Computed values

Within DFT-PBEsol, ZrO<sub>2</sub> (zirconium dioxide) in P4<sub>2</sub>/nmc, tetragonal (biaxial ε<sub>∥</sub> = +2%, (110) plane) (remark: without LO-TO splitting) is found to have a highest zone-center phonon of 625 cm⁻¹. In the lab, unstrained ZrO2 (tetragonal, P42/nmc) shows a highest zone-centre phonon of 648 cm⁻¹ (powder, Raman spectroscopy).
MoCoNiSi<sub>6</sub> in I4mm, tetragonal was studied in MACE-MPA-0 (machine-learned potential) (remark: without LO-TO splitting), where its highest zone-center phonon equals 393 cm⁻¹.
Ni3Ge5As6 in I-43m was studied in DFT-PBE, where its magnetic moment equals 0.00 μB per atom.
Within GLLB-SC, W3MoSe8 in Pmm2 is found to have a hole mass (harmonic mean over directions) of 0.967 m_e.
ordered GaAs<sub>0.875</sub>P<sub>0.125</sub> in P3m1, trigonal (biaxially strained by -2.4% in the (0001) plane, cell otherwise fixed) was studied in DFT-PBEsol, where its mean distance to the nearest neighbour equals 2.389 Å, its shortest distance from Ga to its first shell of neighbours equals 2.348 Å and its longest distance from Ga to its first shell of neighbours equals 2.436 Å.
Within DFT (r2SCAN), LiCuS in P6<sub>3</sub>/mmc, hexagonal (biaxial ε<sub>∥</sub> = +2%, (0001) plane) is found to have a volume of 15.1 Å³ per atom.
Within WC, Ti<sub>8</sub>C<sub>5</sub> in R-3m, rhombohedral (remark: doubtful: it includes the strain energy of another functional's geometry) is found to have a formation energy of -0.84 eV per atom.
Within DFT (LDA), TiMo<sub>2</sub>TaS<sub>8</sub> in P3m1, trigonal is found to have a density of states within about 0.4 eV of the Fermi level of 0.283 states/eV per atom.
ordered MoS<sub>0.75</sub>Se<sub>1.25</sub> in P3m1, trigonal (ordered, space group P3m1, 25% unlike pairs) was studied in GLLB-SC, where its computed smallest direct gap equals 0.597 eV.
TeSe<sub>5</sub> in C2, monoclinic was studied in PBEsol+D3 (remark: doubtful: it includes the strain energy of another functional's geometry), where its formation energy equals 0.01 eV per atom.
Within DFT-PBEsol, TiCoNiAl in P4mm, tetragonal (remark: doubtful) is found to have a volume of 12.3 Å³ per atom.
ordered GaP<sub>0.125</sub>As<sub>0.75</sub>Sb<sub>0.125</sub> in Pmm2, orthorhombic (same cell size and shape as In<sub>8</sub>PAs<sub>6</sub>Sb) was studied in DFT-PBE, where its computed band gap equals 0.00 eV.
Within MACE-MPA-0 (machine-learned potential), titanium bismuth iron oxide (TiBiFe2O6) in R3, #146 (applied [11-20]–[0001] shear of +3.38%) (remark: not the ground state) is found to have an energy relative to the unstrained cell of 1.012 meV/atom and a shear stress of 0.839 GPa.
Ni<sub>3</sub>S<sub>4</sub> (trinickel tetrasulfide) in Fd-3m, cubic was studied in rev-vdW-DF2, where its computed band gap equals 0.00 eV.
Pb<sub>2</sub>MgF<sub>6</sub> in P-3m1, trigonal was studied in PET-MAD-S 1.6 (machine-learned potential), where its elastic constant C11 equals 74.15 GPa, its elastic constant C12 equals 74.41 GPa, its elastic constant C13 equals 50.10 GPa, its elastic constant C33 equals 100.9 GPa and its elastic constant C44 equals 29.82 GPa.
Ca<sub>2</sub>RuNbO<sub>6</sub> in P4/mmm, tetragonal (at 1.5 gigapascals) was studied in DFT-PBEsol, where its lattice constant a equals 5.531 Å, its lattice constant c equals 3.907 Å, its density equals 5.143 g/cm³, its mean distance to the nearest neighbour equals 2.107 Å and its mean distance from the Ca site to its 12 nearest neighbours equals 2.764 Å.
Within DFT-PBE, V<sub>9</sub>Ga<sub>2</sub>Sn in Pmmm, orthorhombic is found to have a volume of 14.3 Å³ per atom.
Within DFT (LDA), KCuH<sub>2</sub>O<sub>2</sub> in C2, monoclinic is found to have a volume of 12.3 Å³ per atom.
TaBiS<sub>5</sub> in Pm, monoclinic was studied in DFT-PBE, where its density equals 4.292 g/cm³, its mean distance to the nearest neighbour equals 2.313 Å, its lattice constant a equals 6.667 Å, its lattice constant b equals 3.688 Å, its lattice constant c equals 8.770 Å and its β of the conventional cell equals 99.17 °.
Within SCAN, MnFeNi<sub>2</sub> in Pmm2, orthorhombic (remark: doubtful: the result may owe much to the strain of another method's geometry) is found to have a magnetic moment of 1.87 μB per atom.
Within HSE06@PBE, Cd2SeSO8 in Pm, #6 (-1% isotropic strain within the (001) plane) is found to have a computed smallest direct gap of 4.332 eV.
Within rev-vdW-DF2, GeSb<sub>2</sub>Te<sub>4</sub> (GST124) in R-3m, rhombohedral is found to have a volume of 31.2 Å³ per atom.
Within DFT (LDA), a sheet of ZrPtS2Se2 (remark: doubtful) is found to have an electron affinity of 4.95 eV.
cubic barium tin oxide in Pm-3m, cubic (biaxial ε<sub>∥</sub> = +1%, (111) plane) was studied in PET-OMAD-S (machine-learned potential), where its volume equals 14.2 Å³ per atom. In the lab, unstrained BaSnO3 (Pm-3m) shows a volume of 13.87 Å³/atom (diffraction).
An isolated sheet of MgGeSe<sub>2</sub> was studied in DFT-PBEsol, where its mean distance to the nearest neighbour equals 2.526 Å, its height between the outermost atoms equals 4.661 Å, its lattice constant a equals 4.055 Å and its mean distance from the Mg site to its 4 nearest neighbours equals 2.524 Å.
ScGe<sub>2</sub>SbTe<sub>5</sub> in P3m1, trigonal (biaxial ε<sub>∥</sub> = +1.5%, (0001) plane) was studied in DFT (LDA), where its hole mass (harmonic mean over directions) equals 0.138 m_e.
Within DFT-PBE, ordered Ta<sub>0.2</sub>Nb<sub>0.8</sub>C in R-3m, rhombohedral (under +0.75% shear between [11-20] and [0001]) is found to have a mean distance to the nearest neighbour of 2.231 Å, a shortest distance from C to its first shell of neighbours of 2.225 Å and a longest distance from C to its first shell of neighbours of 2.261 Å.
Within DFT-PBE, ZrNiAl in P-62m, hexagonal (same cell size and shape as YNiAl) is found to have a density of states within about 0.2 eV of the Fermi level of 0.824 states/eV per atom.
hcp Y in P63/mmc was studied in DFT-PBE (remark: doubtful), where its mean Fermi velocity equals 2.624 10⁵ m/s.
Within WC, willemite-II silicon nitride (remark: doubtful: it includes the strain energy of another functional's geometry) is found to have a formation energy of -1.15 eV per atom. In the lab, Si3N4 (P63) shows a formation enthalpy of -828 kJ/mol, or -1.226 eV/atom (powder, 298.15 K, fluorine combustion calorimetry).
Within PET-OMAD-S (machine-learned potential), AlB<sub>5</sub>P<sub>6</sub> in Amm2, orthorhombic (remark: doubtful: it includes the strain energy of another functional's geometry) is found to have a formation energy of 0.16 eV per atom.
Al<sub>2</sub>O<sub>3</sub> (aluminum oxide) in R3m, rhombohedral was studied in GW (G0W0 from PBE), where its computed band gap equals 6.37 eV. When Al2O3 (phase not stated) is measured, the band gap is 8.8 eV (approximate).